WMoS3Se (space group Imm2), V substituting for Mo (site 1 of 2), 1 in 4 by BEEF-vdW -> computed widest gap near the Fermi level 0.640 eV, computed gap between filled and empty levels 0.000 eV
monoclinic Hg<sub>2</sub>Zn<sub>3</sub>Se<sub>5</sub> (mercury zinc selenide) (space group #8), substitutional Cd on the Zn site (Cd<sub>Zn</sub>) (site 1 of 3), site fraction 1/9 by r2SCAN -> computed widest gap near the Fermi level 0.209 eV, computed gap between filled and empty levels 0.209 eV
tetragonal Cs<sub>3</sub>CdH<sub>5</sub> (cesium cadmium hydride) (space group #140) by LC-ωPBE -> computed widest gap near the Fermi level 8.684 eV, computed gap between filled and empty levels 8.684 eV
rhombohedral CsScS<sub>2</sub> (cesium scandium sulfide) (space group #160), neutral S vacancy (V<sub>S</sub>) (site 1 of 2), simulation box of 28 atoms by PBE0 (remark: doubtful: the moment doesn't fit the electron count, so bands are partly filled on this k-mesh) -> computed widest gap near the Fermi level 2.075 eV, computed gap between filled and empty levels 0.000 eV, net spin moment of the cell 1.25 μB, largest spin moment on one atom 0.096 μB
monoclinic In<sub>3</sub>GaAl<sub>2</sub>Sb<sub>6</sub> (indium gallium aluminum antimonide) (space group #3), substitutional Tl on the In site (Tl<sub>In</sub>) (site 1 of 2), site fraction 1/6 by DSH -> computed widest gap near the Fermi level 0.773 eV, computed gap between filled and empty levels 0.773 eV
alpha-PbO2-type tin dioxide (space group #60), substitutional W on the Sn site (W<sub>Sn</sub>), site fraction 1/8 by HSE06 (remark: doubtful: the moment doesn't fit the electron count, so bands are partly filled on this k-mesh) -> computed widest gap near the Fermi level 2.797 eV, computed gap between filled and empty levels 0.000 eV, net spin moment of the cell 1.75 μB, largest spin moment on one atom 1.387 μB [experiment: SnO2 (Pbcn): band gap = 3.74 eV (film, optical transmission)]
triclinic Ga<sub>3</sub>BAs<sub>4</sub> (space group #1), neutral antisite As on the Ga sublattice (As<sub>Ga</sub>) (site 2 of 3), simulation box of 32 atoms by DD-r²SCANH -> computed widest gap near the Fermi level 0.442 eV, computed gap between filled and empty levels 0.324 eV
rhombohedral InGaZnO<sub>4</sub> (IGZO) (space group #160), substitutional Na on the In site (Na<sub>In</sub>), site fraction 1/7 by HSE06 -> computed widest gap near the Fermi level 2.577 eV, computed gap between filled and empty levels 0.071 eV, net spin moment of the cell 2 μB, largest spin moment on one atom 0.262 μB [experiment: undoped InGaZnO4 (R-3m): band gap = 3.5 eV (single crystal)]
ScOCl (scandium oxychloride), 2D form by r2SCAN -> computed widest gap near the Fermi level 4.809 eV, computed gap between filled and empty levels 4.809 eV
orthorhombic SrGa<sub>2</sub>Te<sub>4</sub> (strontium gallium telluride) (space group #66), substitutional Ba on the Sr site (Ba<sub>Sr</sub>), site fraction 1/4 by HSE06 -> computed widest gap near the Fermi level 1.214 eV, computed gap between filled and empty levels 1.214 eV [experiment: undoped SrGa2Te4 (I4/mcm): band gap = 0.93 eV (powder, 295 K, diffuse reflectance)]
monoclinic MgV<sub>2</sub>O<sub>6</sub> (magnesium metavanadate) (space group #12), substitutional Se on the O site (Se<sub>O</sub>) (5-fold site), site fraction 1/36 by HSE06 -> computed widest gap near the Fermi level 2.710 eV, computed gap between filled and empty levels 2.710 eV
RuLaBa₂O₆ (space group P1̄, triclinic), Y_{Ba}, substituted fraction x = 1/6 by HSE06 (remark: not the ground state; doubtful) -> computed widest gap near the Fermi level 0.708 eV